Calculated properties

Ga3Al2N5 (I-4m2), at 4 GPa | r2SCANh | calculated electronic band gap: 3.8 eV; vs observed: Al0.4Ga0.6N (alloy, wurtzite, P63mc): band gap 4.22 eV (film, 295 K, optical transmission)
Mg<sub>2</sub>HfZrN<sub>4</sub> (magnesium hafnium zirconium nitride) (P2/m), (010) biaxial strain, ε = +2.4% | GGA-PBEsol | calculated electronic band gap: 1.0 eV
AlBN2 (Pm), +1.5% biaxial strain in the (100) plane, other dimensions held | HSE | calculated electronic band gap: 2.7 eV
CaCd<sub>2</sub>Al<sub>2</sub>Se<sub>6</sub> (calcium cadmium aluminum selenide) (P1), lattice fixed to that of CaMg<sub>2</sub>Al<sub>2</sub>Se<sub>6</sub> | HSE | calculated electronic band gap: 2.6 eV
ZrNi<sub>2</sub>Si<sub>2</sub> (zirconium nickel silicide) (I4/mmm), [001] axis strained uniaxially by -0.75% | GGA-PBEsol | calculated electronic band gap: 0.0 eV
Sn<sub>3</sub>SeS<sub>5</sub> (P3m1), (0001) biaxial strain, ε = +1.5% | r2SCAN+D3(BJ) | calculated electronic band gap: 1.3 eV
Si (Ia-3), -1% biaxial strain in the (111) plane | HSEsol | calculated electronic band gap: 0.0 eV; vs observed: unstrained Si (Ia-3): band gap 0.03 eV (far-infrared transmission)
Cs<sub>2</sub>PdF<sub>6</sub> (cesium palladium fluoride) (P-3m1), at p = 10 GPa | r²SCAN | calculated electronic band gap: 2.8 eV
AgCuZnSiSe4 (I-4) | evGW@r2SCAN | calculated electronic band gap: 1.9 eV
Al<sub>2</sub>GaSb<sub>3</sub> (aluminum gallium antimonide) (R3) | DD-RSH-CAM | calculated electronic band gap: 1.1 eV
SnO<sub>2</sub> (tin(IV) oxide) (P4<sub>2</sub>/nmc) | DFT-LDA | calculated electronic band gap: 1.0 eV; vs observed: SnO2 (phase not stated): band gap 3.6 eV (macroscopic bulk)
In<sub>5</sub>Ga<sub>2</sub>Sb<sub>5</sub>As<sub>2</sub> (R3m), at p = 3 GPa | r2SCAN+SOC | calculated electronic band gap: 0.0 eV
Cu<sub>2</sub>GaAlS<sub>2</sub>Se<sub>2</sub> (C2) | r²SCAN | calculated electronic band gap: 1.3 eV
IrGe<sub>2</sub> (iridium germanide) (Fm-3m), lattice fixed to that of IrSn<sub>2</sub> | HISS+SOC | calculated electronic band gap: 0.0 eV
TiVSi (titanium vanadium silicide) (P4/nmm), under uniaxial strain of +2% in the [100] direction, other dimensions fixed | HSE | calculated electronic band gap: 0.0 eV
Nb-V-Re compound NbVRe<sub>2</sub> (Fm-3m) | HSE | calculated electronic band gap: 0.0 eV
CsBaF<sub>3</sub> (cesium barium fluoride) (R3c) | PBE0+SOC | calculated electronic band gap: 8.2 eV
Ti2HfCN2 (Imm2) | HSE03 | calculated electronic band gap: 0.0 eV
double perovskite strontium aluminum tantalate, at p = 2.5 GPa | GLLB-SC | calculated electronic band gap: 6.3 eV
ZrOsSi (zirconium osmium silicide) (P-62m) | GGA-PBEsol | calculated electronic band gap: 0.0 eV; vs observed: ZrOsSi (Pnma): band gap 0 eV (a metal, no gap)
La<sub>2</sub>TeSeHF (Imm2) | HSE | calculated electronic band gap: 2.0 eV
TeO3 (R-3c), -0.8% uniaxial strain along [0001] | evGW@r2SCAN | calculated electronic band gap: 4.1 eV; vs observed: unstrained TeO3 (R-3c): optical gap 3.1 eV (at an unstated temperature, by diffuse reflectance)
In2GaAsSb2 (P-4m2), at 4 GPa | DFT-LDA | calculated electronic band gap: 0.0 eV
CaYAgSSe<sub>2</sub> (Cmcm) | DD-RSH-CAM | calculated electronic band gap: 2.6 eV